DFT results

With PBE+D3(BJ), we obtain for NaH in Fm-3m (+1% biaxial strain in the (001) plane) a strain energy of 0.491 meV per atom and an avg. in-plane stress (+ = tension) of 0.578 GPa.
Calculations on rock salt GdN with PBE yield a magnetic moment of 3.50 μB per atom. In the lab, GdN (Fm-3m) shows a saturation moment per atom of 3.5 μB.
Calculations on GeSiO4 in Cmmm with GW (G0W0@PBE) yield a calculated energy gap of 5.55 eV.
With PW91, we obtain for O4TiW in I-4m2 (external pressure of 5 GPa) an electronic DOS in a window of about ±0.2 eV centered on the Fermi energy of 0.280 states/eV per atom.
Calculations on rock salt OZn with r²SCAN+D3(BJ) yield an E_form of -1.55 eV per atom. As measured, OZn (wurtzite, P63mc) has a formation enthalpy of -350.5 kJ/mol (298.15 K).
With PBE+D3(BJ), we obtain for Sn2Te6Ti in P-3m1 a volume of 28.6 A^3/atom.
With PBE, we obtain for AuSbTe2 in R3m (-4.5% (11-20) biaxial strain) (remark: doubtful) a strain energy of 29.49 meV per atom.
Calculations on O8Sc2TaV in I-4 (-1.5% (001) biaxial strain) with r2SCAN yield an avg. in-plane stress (+ = tension) of -6.613 GPa.
Calculations on AgLaO2 in R-3m with PBE yield an a-axis length of 3.844 Å, a c lattice constant of 18.54 Å, a density ρ of 5.854 g/cm^3 and a mean NN distance of 2.152 Å.
Calculations on tetragonal NbO4Y in I41/a with PBEsol (remark: without LO-TO splitting) yield an ω_max(Γ) of 785 cm^-1. In experiments on NbO4Y (M fergusonite (monoclinic), C2/c), the highest zone-centre phonon is 832 cm⁻¹ (Raman-active modes only, Raman spectroscopy).
Calculations on AlIn5N6 in Pmm2 with PBE yield a volume of 15.0 A^3/atom.
With PBE, we obtain for Hf3N2O3 in Cmcm a largest Hf–ligand distance in the first coordination shell of 2.320 Å.
With PBEsol+D3(BJ), we obtain for β-Si3N4 in P63/m (+0.5% biaxial strain in the (0001) plane) a volume of 10.5 A^3/atom. Experiment gives unstrained Si3N4 (P63/m) a volume of 10.42 Å³/atom (diffraction).
Calculations on orthorhombic BaO3Ti (+1.5% strain applied along the [100] axis) with HSE06 yield a calculated energy gap of 3.64 eV. When BaO3Ti (P4mm) is measured, the band gap is 3.3 eV (n-type).
With PBEsol, we obtain for Nb2S2SeTe in P3m1 (ordered, space group P3m1, 31% unlike pairs) (remark: doubtful: it includes the strain energy of another functional's geometry) an energy relative to the P3m1 ordering with 23% unlike pairs of -17.25 meV per atom.
Calculations on Mn in Fm-3m with LDA (remark: doubtful) yield a volume of 10.1 A^3/atom. Experiment gives Mn (I-43m) a volume of 12.21 Å³/atom (298 K, diffraction).
Calculations on BaHfO6SrTi in P42/mmc with PBEsol yield an electron effective mass of 0.61 m_e.
Calculations on GeSi2 in Imm2 with HSE06@PBE yield a calculated Eg (direct) of 1.641 eV.
Calculations on Eu3In4Pd4 in I-43m with PBEsol yield a volume of 24.0 A^3/atom.
With WC, we obtain for V4Zn5 in I4/mmm (+0.8% biaxial strain in the (001) plane) a calculated energy gap of 0.00 eV.
Calculations on AsTa in I41md (-0.75% (001) biaxial strain) with LDA yield a strain along the (001) plane normal of 0.832 %.
Calculations on ZnIn2Se4 in Aem2 with PBEsol yield an electron effective mass of 0.09 m_e.
With PBE, we obtain for Ag7InO4 in C2/m an E_form of -0.15 eV per atom.
Calculations on Si2Sn in I4/mmm with GFN1-xTB (tight binding) yield a total energy with respect to the I-4m2 structure of 38.85 meV per atom.
With PBE, we obtain for AlNi2TiV in P42/mnm a magnetic moment of 0.00 μB per atom.
With PET-OMat-S (machine-learned potential), we obtain for ordered Hf0.5Zr0.5O2 in P-4m2 (external pressure of 2 GPa) a frequency of the lowest Γ-point optical mode (negative values denote imaginary frequencies) of 84.06 cm^-1.
With MEAM (force field), we obtain for Co2Fe2MnNi7 in Pmmm (-3% (001) biaxial strain) a volume of 10.9 A^3/atom.
With PBEsol, we obtain for CdCrS2 in R3m an E_form of -0.38 eV per atom.
Calculations on PbSi5Ge6 in P-4m2 with PET-OMAD-S (machine-learned potential) yield a volume of 22.7 A^3/atom.
With PET-OMAD-S (machine-learned potential), we obtain for O4SiZr in Cmmm a volume of 10.3 A^3/atom. When O4SiZr (I41/amd) is measured, the volume is 10.97 Å³/atom (diffraction).
With r2SCAN, we obtain for Al2Ni3Ti3 in Pm (-2% strain applied along the [001] axis) an electronic DOS in a window of about ±0.2 eV centered on the Fermi energy of 0.828 states/eV per atom.
With PBEsol, we obtain for CrN2Ti in P63/mmc a maximum local spin moment of 1.652 μB.